First-principles data

Q: What does optB88-vdW give for a 2D sheet of ReWTaS₆ (Cm) (N = 2 layers)?
A: The computed minimum vertical band gap is 1.269 eV.

Q: What does DFT-PBEsol give for ordered Cd₀.₆Zn₀.₄S₀.₆Se₀.₄ (Imm2)?
A: The computed minimum vertical band gap is 0.878 eV.

Q: What does HSE12 give for a sheet of AlB3N2P2 (Cm) (1 layer)?
A: The computed minimum vertical band gap is 3.566 eV.

Q: What does HSEsol give for a (010) film of Ba2InPbP (about 10 Å thick (on the ordered crystal's own axes))?
A: The computed minimum vertical band gap is 0.449 eV.

Task: estimate the r2SCAN+D3(BJ)-ATM result for a ScAsSe(001) slab (Pnma) (film 13.6 angstroms in thickness).
Answer: computed minimum vertical band gap 0.853 eV

Q: What does HSE06@PBE give for an ordered CdSe₀.₅Te₀.₅(100) slab (Pmn2₁) (film 8.9 angstroms in thickness)?
A: The computed minimum vertical band gap is 2.067 eV.

Q: What does DFT-r2SCAN give for an alpha-Ga₂O₃(11-20) slab (R-3c) (film 10.0 angstroms in thickness)?
A: The computed minimum vertical band gap is 2.199 eV.
Measurements on bulk Ga2O3 (corundum, R-3c) find a smallest direct gap of 5.32 eV.

Q: What does HISS give for ordered Mg₀.₅Zn₀.₅Se₀.₇₅Te₀.₂₅ (Cm)?
A: The computed minimum vertical band gap is 2.787 eV and the m_h* (harmonic average over directions) is 0.394 m_e.

Task: estimate the DFT-HSE06 result for the (100) surface of BaMgSnAs2 (Cmc21) (4.5 Å film).
Answer: computed minimum vertical band gap 1.901 eV

Task: estimate the DFT-HSE06 result for SnPbSSe (Cm).
Answer: computed minimum vertical band gap 0.460 eV

Q: What does r2SCAN+D3(BJ) give for a scheelite-type VScO₄(001) slab (I4₁/a) (film 5.3 angstroms in thickness)?
A: The computed minimum vertical band gap is 3.339 eV.
In the lab, bulk VScO4 (I41/amd) shows an optical gap of 3.49 eV (77 K, lowest band of the luminescence excitation spectrum).

Task: estimate the DFT-HSE06 result for GeSi4 (I41/amd).
Answer: computed minimum vertical band gap 1.069 eV